Calculated properties

r2SCAN predicts that monoclinic ScYSe3 (P2_1/m, monoclinic) has an average volume per atom of 27.0 Å^3/atom.
r2SCAN gives orthorhombic HfNb6C2N5 (Imm2, orthorhombic) (under an applied pressure of 8 GPa) an average volume per atom of 10.8 Å^3/atom.
r2SCAN gives monoclinic SnPTe3 (Pm, monoclinic) (Pm ordered phase, 50% dissimilar pairs) an average volume per atom of 31.5 Å^3/atom.
In the lab, FePt (P4/mmm) shows a volume of 13.80 Å³/atom (diffraction). PET-OMat-S (machine-learned potential) gives FePt (Amm2) an average volume per atom of 14.1 Å^3/atom.
When MnCo2Si (Fm-3m) is measured, the volume is 11.09 Å³/atom (diffraction). PET-OMat-S (machine-learned potential) gives full-Heusler MnCo2Si an average volume per atom of 11.2 Å^3/atom.
r2SCAN gives Ga4AlN2As3 (R3m) (at 15 GPa) an average volume per atom of 15.7 Å^3/atom.
In the lab, YSi2 (P6/mmm) shows a volume of 17.71 Å³/atom (diffraction). N12 gives cubic yttrium disilicide (YSi2) (Fm-3m, cubic) an average volume per atom of 21.7 Å^3/atom.
rev-vdW-DF2 gives orthorhombic AlB3N3P (Imm2, orthorhombic) an average volume per atom of 15.0 Å^3/atom.